formula, space group, system, theory, remark, result, expt.
ScTi2N3, Immm, -, PBEsol, -, DOS within ~0.2 eV of E_F 0.341 states/eV per atom; shear modulus (VRH average) 190.3 GPa; VRH Young's modulus 462.2 GPa; direction-averaged ω_p 6.184 eV; ⟨ρλ⟩ (orientational average) 8.703 10⁻¹⁶ Ω m²; polycrystalline Poisson's ratio ν (Hill average) 0.214, -
CdSnGeO4, "Pmc21, orthorhombic", -, PBEsol, -, E_f -1.3 eV per atom, -
InTaO4, "C2/m, monoclinic", -, HSE06, -, cell volume per atom 14 Å^3/atom, InTaO4 (P2/c): volume 11.98 Å³/atom (diffraction)
α-Sn, -, -, r2SCAN, -, DOS within ~0.2 eV of E_F 0.030 states/eV per atom, -
RbCsZn2AsP, "C2/m, monoclinic", -, PBEsol, -, cell volume per atom 28 Å^3/atom, -
Ag2ZnSiS2Se2, "C2, monoclinic", -, DD-RSH-CAM, -, theoretical bandgap 2.2 eV, -
SnPbGe3Si3, "Pm, monoclinic", under biaxial strain of +1% in the (001) plane, PET-OMAD-S (machine-learned potential), without LO-TO splitting, maximum zone-center phonon frequency (no LO-TO splitting) 373 cm⁻¹, -
ZrV3B8, "P6/mmm, hexagonal", -, LDA+SOC, doubtful: it includes the strain energy of another functional's geometry, E_f -0.8 eV per atom, -
LaFeCoP2, "I-4m2, tetragonal", -, r2SCAN, -, softest optical mode frequency at q = 0 (negative if unstable) 117.0 cm⁻¹, -
Ga5P4Sb, "Cm, monoclinic", -, GFN1-xTB (tight binding), -, cell volume per atom 24 Å^3/atom, -
Hf2AuCu, P4/mmm, -, r2SCAN, -, ρ_calc 14.23 g cm⁻³; mean NN distance 2.830 Å; cell length a 3.264 Å; length of lattice vector c 6.764 Å; mean distance between the gold site and the 14 closest atoms 3.088 Å, -
LiI, "P-3m1, trigonal", -, r2SCAN+D3(BJ), -, softest optical mode frequency at q = 0 (negative if unstable) 47.56 cm⁻¹, -
Na7SbO6, "R3, rhombohedral", -, PBEsol, without LO-TO splitting, maximum zone-center phonon frequency (no LO-TO splitting) 573 cm⁻¹, -
Ti2HfC, "P63/mmc, hexagonal", -, PBEsol, -, cell volume per atom 15 Å^3/atom, -
TlRbBi2S4, "C2, monoclinic", constrained to the CsRbBi2S4 lattice, AM05, -, theoretical minimum direct energy gap 1.374 eV, -
RhNiP, "F-43m, cubic", -, WC, -, cell volume per atom 13 Å^3/atom, -
Ta3VNb2Ru2, "Fmmm, orthorhombic", -, PBEsol, -, bulk modulus B_0 235 GPa, -
SrCo2GeP, I4mm, -, MACE-MPA-0 (machine-learned potential), -, softest optical mode frequency at q = 0 (negative if unstable) 110.0 cm⁻¹, -
InGaS2Te, "Cc, monoclinic", -, LDA, -, conduction-band effective mass 0.21 m0, -
LaNiO4, "P-1, triclinic", +1% axial strain in the [001] direction, PBEsol, -, total magnetic moment per atom 0.2 μB per atom, -
SnTiSe2Te2, "P2/m, monoclinic", -, rVV10, -, softest optical mode frequency at q = 0 (negative if unstable) 39.80 cm⁻¹, -
CoNiGeSi3, R3m, -, revTPSS, -, DOS within ~0.2 eV of E_F 0.205 states/eV per atom, -
Au2ZnSiS4, Pmn21, -3.6% biaxial strain in the (001) plane, PET-OMAD-S+D3(BJ) (machine-learned potential), doubtful: it relaxed to a cell whose proportions differ from the given one's by over 8%, cell volume per atom 19 Å^3/atom, -
Cu2In, "C2/c, monoclinic", under biaxial strain of -1.2% in the (010) plane, HSE06, -, softest optical mode frequency at q = 0 (negative if unstable) 51.15 cm⁻¹, -
In2Ga2TiN5, R3m, -, rev-vdW-DF2, -, total magnetic moment per atom 0.1 μB per atom, -
Ca2PbSe3, P-3m1, -, r2SCAN, without LO-TO splitting, maximum zone-center phonon frequency (no LO-TO splitting) 249 cm⁻¹, -
Na2TlSbSe4, "I-42m, tetragonal", -, HSE06, doubtful, conduction-band effective mass 3.51 m0, -
BeZnSnPbP4, "I-4, tetragonal", -, r2SCAN, -, ρ_calc 5.005 g cm⁻³; mean NN distance 2.311 Å; cell length a 5.570 Å; length of lattice vector c 11.21 Å; mean distance between the phosphorus site and the 4 closest atoms 2.427 Å, -
Ti2Ag, "I4/mmm, tetragonal", -, r2SCAN, -, theoretical bandgap 0.0 eV, -
Ti3O, "R-3c, rhombohedral", constrained to the Zr3O lattice, PBEsol, -, softest optical mode frequency at q = 0 (negative if unstable) 87.34 cm⁻¹, -
orthorhombic NiGe, -, under biaxial strain of +0.8% in the (010) plane, r2SCAN, without LO-TO splitting, maximum zone-center phonon frequency (no LO-TO splitting) 275 cm⁻¹, -
Hf8Rh2AgAu, "I4/mmm, tetragonal", under biaxial strain of -2% in the (110) plane, PBEsol, -, softest optical mode frequency at q = 0 (negative if unstable) 60.17 cm⁻¹, -